Calculated properties

Formula & Space group & System & Functional & Volume per atom [Å³ per atom] & lab value \\
\hline
I2 P2 Sb1 Ta1 & P-6m2 & at a pressure of 2 GPa & PBE+D3(BJ) & 25.3 & - \\
Ag3Cd & P63/mmc & - & PBE & 18.5 & - \\
TiZr$_2$O$_6$ & Immm & - & LDA & 10.1 & - \\
Pb4C3Ge & P-4m2 & +1.5% biaxial strain in the (001) plane & PBEsol & 21.7 & - \\
Ti$_3$O & P312 & +1% (0001) biaxial strain & PBEsol & 13.4 & unstrained Ti3O (P-31c): volume = 13.72 Å³/atom (diffraction) \\
Si$_2$CGe & R3m & under uniaxial strain of -0.5% in the [0001] direction & PBE & 15.5 & - \\
InGa$_2$As$_3$ & I$\bar{4}$m2 & -0.8% (001) biaxial strain & PBEsol & 24.3 & - \\
ScBN$_2$ & Cm & - & PBEsol & 9.4 & - \\
K$_2$CdHgCl$_6$ & P4/mmm & under 4.5 GPa & SevenNet-l3i5 (machine-learned potential) & 26.4 & - \\
SnSiO4 & Cmmm & - & PBE & 10.3 & - \\
InGa3AsSb3 & R3m & - & PBE & 29.8 & - \\
beta-NiMn & - & -2% (001) biaxial strain & MEAM (force field) & 12.4 & unstrained NiMn (Pm-3m): volume = 13.23 Å³/atom (diffraction) \\
LaAlGe (lanthanum aluminum germanide) & I4$_1$md & - & r2SCAN+SOC & 23.6 & volume = 23.23 Å³/atom (diffraction) \\
Sn$_2$GeSiO$_8$ & C2/m & - & r2SCAN & 10.2 & - \\
InB$_2$Sb$_3$ & Imm2 & - & PET-MAD-S 1.6 (machine-learned potential) & 22.5 & - \\
Ga4N3Bi & P-4m2 & - & SevenNet-l3i5 (machine-learned potential) & 15.8 & - \\
VTiNbO6 & Cm & +1.5% biaxial strain in the (001) plane & MACE-MPA-0 (machine-learned potential) & 12.3 & - \\
Sm$_2$Y$_6$Fe$_5$C$_{12}$ & C2/m & - & PBE & 14.5 & - \\
GeSi$_8$C & Imm2 & - & LDA & 17.5 & - \\
L11 NiCu & - & - & PBEsol & 10.8 & - \\
half-Heusler ZrPdSn & - & - & r2SCAN & 21.5 & volume = 21.05 Å³/atom (diffraction) \\
TiO2 & Fd-3m & - & PBEsol & 24.1 & TiO2 (P42/mnm): volume = 10.40 Å³/atom (diffraction) \\
rhombohedral lanthanum aluminate & R$\bar{3}$c & -1% (0001) biaxial strain & PBE & 11.0 & unstrained LaAlO3 (R-3c): volume = 10.85 Å³/atom (diffraction) \\
Ga$_2$Al$_2$AsSb$_3$ & R3m & - & MACE-MPA-0 (machine-learned potential) & 28.4 & - \\